compound & space group & case & observed & functional & remark & result \\
\hline
GaAlO3 & Pm-3m & on the lattice of InAlO3 & - & DFT (LDA) & - & DOS near EF (about ±0.2 eV) 0.438 states/eV per atom; Hill-averaged shear modulus GH 65.64 GPa; E_VRH 173.2 GPa; elastic stiffness constant C11 250.3 GPa; elastic stiffness constant C12 114.5 GPa; elastic stiffness constant C44 64.16 GPa \\
Pd₂InSb & P2₁, no. 4 & lattice parameters set to Ni₂InSb values & - & DFT (r2SCAN) & - & DOS near EF (about ±0.2 eV) 0.258 states/eV per atom \\
NiFe₇ & Cmmm, no. 65 & lattice parameters set to NiCu₇ values & - & WC & - & DOS near EF (about ±0.2 eV) 1.296 states/eV per atom; electron spin polarization in an energy window around EF -40.85 %; largest local magnetic moment (spin contribution) 2.530 μ_B \\
Ru₃NiCuAl₃ & Amm2, no. 38 & - & - & RPBE & - & DOS near EF (about ±0.2 eV) 0.942 states/eV per atom \\
In₅PSb₄ & R3m, no. 160 & - & - & DFT (r2SCAN) & doubtful & DOS near EF (about ±0.2 eV) 0.034 states/eV per atom \\
1T-NbTe2 & P-3m1 & -1.5% biaxial strain in the (0001) plane & - & PBE+D3(BJ) & - & DOS near EF (about ±0.2 eV) 0.669 states/eV per atom; mean Fermi velocity ⟨vF⟩ 4.611 10⁵ m/s; E_strain 4.559 meV atom⁻¹; mean in-plane stress (negative in compression) -1.985 GPa \\
Ag₂PtZn & P4/mmm, no. 123 & - & - & DFT (PBE) & - & DOS near EF (about ±0.2 eV) 0.318 states/eV per atom \\
hexagonal Ni₂In & P6₃/mmc, no. 194 & - & - & DFT (LDA) & doubtful & DOS near EF (about ±0.2 eV) 0.605 states/eV per atom \\
CdPb₃Te₄ & Pm3̄m, no. 221 & +2.4% biaxial strain parallel to (001) & - & DFT (PBE) & doubtful: the k-mesh, or the interpolation on it, may be too coarse & DOS near EF (about ±0.2 eV) 0.102 states/eV per atom \\
MgAg₂SnSe₄ & C2/m, no. 12 & - & - & DFT (PBE) & - & DOS near EF (about ±0.2 eV) 0.344 states/eV per atom \\
TiWN₂ & R3̄m, no. 166 & 4.5 GPa & - & DFT (PBE) & - & DOS near EF (about ±0.2 eV) 0.533 states/eV per atom \\
PtNi₃Al₄ & P4/mmm, no. 123 & [110] axis strained uniaxially by -4.5% & - & DFT (PBEsol) & - & DOS near EF (about ±0.2 eV) 0.429 states/eV per atom; E_strain 12.32 meV atom⁻¹; uniaxial normal stress (compression negative) -6.941 GPa \\
Pb₃SSe₂ & P3̄m1, no. 164 & - & - & DFT (PBEsol) & - & DOS near EF (about ±0.2 eV) 0.326 states/eV per atom; Hill-averaged shear modulus GH 15.58 GPa; E_VRH 42.66 GPa; elastic stiffness constant C11 77.16 GPa; elastic stiffness constant C12 45.35 GPa; elastic stiffness constant C13 47.79 GPa \\
PtSi₂C₂Sn & Imm2, no. 44 & +2% [100] uniaxial strain, lateral dimensions fixed & - & DFT (PBE) & doubtful & DOS near EF (about ±0.2 eV) 0.154 states/eV per atom \\
δ′-NbN & - & - & - & AM05 & - & DOS near EF (about ±0.2 eV) 0.314 states/eV per atom \\
Ti3WSi4 & Pm & - & - & r²SCAN+rVV10 & - & DOS near EF (about ±0.2 eV) 0.511 states/eV per atom \\
rutile CrO2 & P42/mnm & started as rutile & - & DFT (PBE) & - & DOS near EF (about ±0.2 eV) 0.240 states/eV per atom; electron spin polarization in an energy window around EF 100 %; largest local magnetic moment (spin contribution) 2.029 μ_B \\
Ga₃N₂As & P3m1, no. 156 & -1% biaxial strain parallel to (0001) & - & DFT (LDA) & - & DOS near EF (about ±0.2 eV) 0.124 states/eV per atom \\
Sn₄SiGe₃ & Pm, no. 6 & - & - & DFT (PBE) & - & DOS near EF (about ±0.2 eV) 0.119 states/eV per atom \\
Mg₃Ni₃As₄ & P4̄3m, no. 215 & - & - & revTPSS & doubtful & DOS near EF (about ±0.2 eV) 0.508 states/eV per atom \\
LaPd2Ga3 & P6/mmm & - & - & WC & - & DOS near EF (about ±0.2 eV) 0.405 states/eV per atom \\
rocksalt ZrN & Fm3̄m, no. 225 & - & - & DFT (PBE) & - & DOS near EF (about ±0.2 eV) 0.339 states/eV per atom; mean Fermi velocity ⟨vF⟩ 10.06 10⁵ m/s \\
MnP-type PdSi & Pnma, no. 62 & 1.5 GPa & - & DFT (PBEsol) & - & DOS near EF (about ±0.2 eV) 0.236 states/eV per atom \\
CuAsF₄ & Cmmm, no. 65 & 8 GPa & - & BLYP & - & DOS near EF (about ±0.2 eV) 0.481 states/eV per atom; largest local magnetic moment (spin contribution) 0.000 μ_B \\
MnPSe₃ & - & two-dimensional structure, lattice parameters set to MnPS₃ values & - & DFT (PBE) & - & DOS near EF (about ±0.2 eV) 0.378 states/eV per atom; electron spin polarization in an energy window around EF 56.56 %; largest local magnetic moment (spin contribution) 3.989 μ_B \\
LaFe₂AsN & Cmcm, no. 63 & +2% (100) biaxial strain, out-of-plane dimension fixed & - & DFT (LDA) & - & DOS near EF (about ±0.2 eV) 0.603 states/eV per atom \\
moncheite (PtTe₂) & - & - & plasma energy = 3.43 eV (in the basal plane, 10 K, Drude-Lorentz fit to infrared conductivity) & optB88-vdW & - & DOS near EF (about ±0.2 eV) 0.415 states/eV per atom; mean Fermi velocity ⟨vF⟩ 5.683 10⁵ m/s; isotropically averaged Drude plasma energy 4.496 eV; basal-plane Drude plasma energy ħω_p 4.666 eV; unscreened plasma frequency along c 4.133 eV; directionally averaged resistivity–mean free path product 17.10 10⁻¹⁶ Ω m² \\
LaGa2 & P6/mmm & - & - & DFT (r2SCAN) & - & DOS near EF (about ±0.2 eV) 0.460 states/eV per atom; mean Fermi velocity ⟨vF⟩ 5.225 10⁵ m/s \\
MnCoPtNi & Imma, no. 74 & -3% biaxial strain parallel to (001) & - & DFT (PBEsol) & doubtful & DOS near EF (about ±0.2 eV) 1.223 states/eV per atom; electron spin polarization in an energy window around EF 4.29 %; mean in-plane stress (negative in compression) -14.58 GPa \\
Mo7Ru & Im-3m & - & - & DFT (PBEsol) & - & DOS near EF (about ±0.2 eV) 0.997 states/eV per atom \\
CoPdGe₂ & P2₁, no. 4 & - & - & DFT (PBE) & - & DOS near EF (about ±0.2 eV) 0.507 states/eV per atom \\
ScNbCS & R3m, no. 160 & -2.4% [0001] uniaxial strain, lateral dimensions fixed & - & DFT (r2SCAN) & - & DOS near EF (about ±0.2 eV) 0.271 states/eV per atom; mean Fermi velocity ⟨vF⟩ 3.488 10⁵ m/s; E_strain 8.166 meV atom⁻¹; uniaxial normal stress (compression negative) -7.294 GPa \\